{"compound": "cadmium germanium phosphide chalcopyrite", "system": "titanium on the cadmium site, site fraction 1/8", "method": "hybrid DFT (HSE06)", "lattice constant a [Å]": 5.757, "lattice constant c [Å]": 10.82, "mean distance from the doped site to its 4 nearest neighbours [Å]": 2.505, "change in volume per atom [%]": -0.385}
{"compound": "cubic Ca3Cu4Ga4", "space_group": "I-43m, no. 217", "method": "HSE12", "density of states within about 0.4 eV of the Fermi level [states/eV per atom]": 0.338}
{"compound": "Ca2MnWO6", "space_group": "P21/c", "system": "neutral O interstitial, 40-atom cell", "method": "DFT (PBEsol)", "remark": "not the ground state", "net spin moment of the cell [μB]": 18, "largest spin moment on one atom [μB]": 4.074}
{"compound": "rhombohedral Nb7Ir6(10-11) surface", "space_group": "R-3m, no. 166", "system": "13.4 Å thick layer", "method": "hybrid DFT (HSE06)", "work function [eV]": 4.42}
{"compound": "Ga3P2As", "space_group": "P3m1", "system": "Ge substituting for Ga (site 4 of 6), 1 in 18", "method": "PBE0", "calculated widest gap near the Fermi level [eV]": 1.041, "calculated gap between filled and empty levels [eV]": 0.069, "largest spin moment on one atom [μB]": 0.121}
{"compound": "tetragonal Y4AgZn(110) surface", "space_group": "P4/mmm, no. 123", "system": "5.0 Å thick layer", "method": "PET-OMAD-S (machine-learned potential)", "surface energy [J/m2]": 0.89}
{"compound": "Zn25Fe2Se27", "space_group": "I-4m2", "system": "middle pair", "method": "PBEsol+DMFT", "largest lasting moment of a d shell in the paramagnet [μB]": 3.839, "largest instantaneous moment of a d shell [μB]": 3.865}
{"compound": "trigonal Li3NdBi2", "space_group": "P-3m1, no. 164", "method": "PBEsol+SOC", "net magnetic moment [μB/atom]": 0.54}
{"compound": "orthorhombic LaCuO3(010) surface", "space_group": "Pbcm, no. 57", "system": "19.0 Å thick layer", "method": "vdW-DF3-opt1", "remark": "doubtful: it includes the strain energy of another functional's geometry", "surface energy [J/m2]": 1.16}
{"compound": "wurtzite gallium(III) arsenide", "space_group": "P63mc, no. 186", "system": "nickel on the gallium site, site fraction 1/18", "method": "OFR2", "remark": "doubtful: the moment doesn't fit the electron count, so bands are partly filled on this k-mesh", "calculated widest gap near the Fermi level [eV]": 0.266, "calculated gap between filled and empty levels [eV]": 0.000, "experiment": "undoped GaAs (zincblende, F-43m): band gap 1.42 eV (297 K, earlier measurement quoted from literature)"}
{"compound": "HfTi4C2N3", "space_group": "C2/m", "method": "DFT (r2SCAN)", "volume [Å³/atom]": 10.2}
{"compound": "rhombohedral Ga4BAs5", "space_group": "R3m, no. 160", "system": "neutral gallium-site vacancy (site 1 of 4), supercell of 40 atoms", "method": "DFT (r2SCAN)", "calculated gap between filled and empty levels [eV]": 0.000}
{"compound": "trigonal Hf3TiS4Se4", "space_group": "P-3m1, no. 164", "method": "r2SCAN+D3(BJ)", "lattice constant a [Å]": 3.642, "lattice constant c [Å]": 24.02}
{"compound": "orthorhombic Zr2TiN", "space_group": "Immm, no. 71", "system": "neutral carbon interstitial defect, 36-atom cell, chemical potentials of the pure elements", "method": "r2SCAN+SOC", "formation energy [eV]": -2.03}
{"compound": "HfNbCS", "space_group": "P-6m2", "system": "(11-20) surface, 5.0 Å film", "method": "DFT (PBEsol)", "density of states within about 0.2 eV of the Fermi level [states/eV per atom]": 0.490}
{"compound": "rhombohedral Sr3ZnPtO6", "space_group": "R-3c, no. 167", "system": "boron on the zinc site, site fraction 1/4", "method": "r2SCAN+rVV10", "net spin moment of the cell [μB]": 1, "largest spin moment on one atom [μB]": 0.255}